Simulation summary

We ran GW (G0W0@PBE) on Na2Te (Fm-3m) (at 6 GPa) and found that its calculated electronic band gap is 4.21 eV. We ran PBEsol on NaYS2 (R-3m) (at 1 GPa) and found that its calculated minimum direct band gap is 2.941 eV. When SnSi7 (I-42m) is calculated with GFN1-xTB (tight binding), the atomic volume is 22.9 A^3/atom. We ran PBE on antifluorite rubidium selenide (Fm-3m, No. 225) (under biaxial strain of -1.2% in the (001) plane) and found that its atomic volume is 43.7 A^3/atom. As measured, unstrained Rb2Se (Fm-3m) has a volume of 42.97 Å³/atom (diffraction). We ran LDA on In2AlPAs2 (I-4m2, No. 119) and found that its hole effective mass m_h* harmonically averaged over directions is 0.084 m_e. When zinc-blende aluminum phosphide (F-43m, No. 216) (+1% strain applied along the [001] axis) is calculated with PBEsol, the min. optical phonon freq. at Γ (imag. as negative) is 431.6 1/cm, the mean phonon thermal conductivity κ_ph at a temperature of 300 K is 84.77 W/m·K, the basal-plane (⊥ c) lattice thermal conductivity at T = 300 K is 84.82 W/m·K, the c-axis lattice thermal conductivity at 300 K is 84.66 W/m·K and the average lattice thermal conductivity of the isotopically pure crystal at 300 K is 84.77 W/m·K. Measurements on unstrained AlP (F-43m) find a thermal conductivity of 0.9 W/(cm K) (300 K). Measurements on unstrained AlP (zincblende, F-43m) find a thermal conductivity of 90 W/(m K) (298 K) and a thermal conductivity of 0.9 W/(cm K). We ran PBE0 on zinc-blende gallium antimonide and found that its calculated electronic band gap is 1.55 eV. Experimentally, it has a band gap of 0.73 eV (298 K). We ran Tersoff (force field) on zinc-blende ZnO (-3% strain applied along the [111] axis) and found that its atomic volume is 11.7 A^3/atom. Experiment gives unstrained ZnO (P63mc) a volume of 11.90 Å³/atom (293 K, diffraction). We ran PBEsol on Ba2CuO2Cl (R-3m, No. 166) and found that its second-order elastic constant C33 is 66.01 GPa, its second-order elastic constant C44 is 14.05 GPa, its Poisson's ratio (Voigt–Reuss–Hill average) is 0.356, its longitudinal sound velocity v_l (polycrystalline) is 3.851 km s⁻¹, its transverse elastic wave velocity in the polycrystal is 1.819 km s⁻¹ and its elastic Debye temperature θ_D is 210.6 K. We ran PBEsol on NbAl2Ir (P4/mmm) and found that its ρ_calc is 9.360 g cm⁻³, its nearest-neighbor distance averaged over all atoms is 2.754 Å, its a is 3.968 Å, its lattice parameter c is 3.820 Å and its average distance from the Al site to its 12 nearest neighbors is 2.771 Å. We ran MEAM (force field) on Al (Fm-3m) and found that its atomic volume is 16.5 A^3/atom. Measurements on it find a volume of 16.60 Å³/atom (diffraction). We ran LDA on In3BN4 (P-43m, No. 215) and found that its mixing energy relative to BN and InN in the F-43m structure is 296.6 meV/atom. We ran SevenNet-l3i5 (machine-learned potential) on CuAu-ordered GaAlAs2 (P-4m2) and found that its atomic volume is 23.8 A^3/atom. We ran r2SCAN on B11 ZrAg (remark: doubtful) and found that its phonon-induced electrical resistivity in the c direction at 300 K is 18.14 micro-ohm cm and its electron-phonon coupling strength λ is 0.281. When hcp cadmium is calculated with r2SCAN, the ρ(300 K) is 13.5 micro-ohm cm. Experiment gives Cd (P63/mmc) a resistivity of 7.7 μΩ cm (hcp, 293 K). We ran PBEsol on wurtzite aluminum nitride (under biaxial strain of +2% in the (0001) plane) and found that its electron effective mass is 0.29 m_e.